DFT results

When K3TaNb2O9 (P4mm) (+3% uniaxial strain along [110]) is calculated with HSE06@PBE, the calculated band gap is 3.36 eV.
We ran PET-OMAD-S (machine-learned potential) on Cd5Ge3H (I4/mcm, no. 140) and found that its minimum optical phonon frequency ω_min at the Γ point (imaginary modes negative) is -48.10 cm-1.
We ran PET-MAD-S 1.6 (machine-learned potential) on K6NCl3 (Fm-3m, no. 225) (remark: without LO-TO splitting) and found that its highest optical phonon frequency at Γ is 346 cm-1.
When Cr3FeSi4 (R3, no. 146) (+3.6% biaxial strain in the (0001) plane, other dimensions held) is calculated with LDA, the density of states within about 0.2 eV of the Fermi energy is 1.320 states/eV per atom and the largest on-site spin moment is 0.003 μ_B.
When HfPtSe4 (P2/m, no. 10) is calculated with PBE+D3(BJ), the shortest Hf–neighbor distance in the first coordination shell is 2.653 angstrom and the longest Hf–neighbour distance in the first coordination sphere is 2.672 angstrom.
We ran PBEsol on NiAgCu2 (Pmm2) and found that its E_f is 0.14 eV atom⁻¹.
We ran CHGNet 0.3.0 (machine-learned potential) on CrFe3O6 (R3, no. 146) and found that its volume per atom is 10.5 Å³/atom.
We ran SevenNet-0 (machine-learned potential) on Li3Te4TaO12 (P1, no. 1) and found that its volume per atom is 14.8 Å³/atom.
We ran PBE on AgCo (R-3m, no. 166) and found that its volume per atom is 14.7 Å³/atom.
When ScAlN2 (P-3m1) is calculated with PET-OMat-S (machine-learned potential), the volume per atom is 10.0 Å³/atom.
When Hf2Nb2CrN5 (R3m, no. 160) (-3% biaxial strain in the (0001) plane) is calculated with PBEsol, the volume per atom is 10.1 Å³/atom.
We ran r2SCAN on TiSiC2 (P6_3mc, no. 186) and found that its electron band mass is 0.42 m_0.
We ran PBE on carbon (Fd-3m, no. 227) (+1% biaxial strain in the (001) plane) and found that its volume per atom is 5.8 Å³/atom. Measurements on unstrained C (Fd-3m) find a volume of 5.67 Å³/atom (313 K, diffraction).
We ran PBE on cubic LAO (Pm-3m, no. 221) (+2.4% biaxial strain in the (001) plane, other dimensions held) and found that its electron band mass is 0.57 m_0.
We ran AM05 on rock-salt indium(III) nitride and found that its volume per atom is 12.5 Å³/atom. Experiment gives InN (P63mc) a volume of 15.39 Å³/atom (diffraction).
We ran PBEsol on ScBi2FeO6 (R3) (+1.2% uniaxial strain along [0001]) and found that its calculated band gap is 0.85 eV.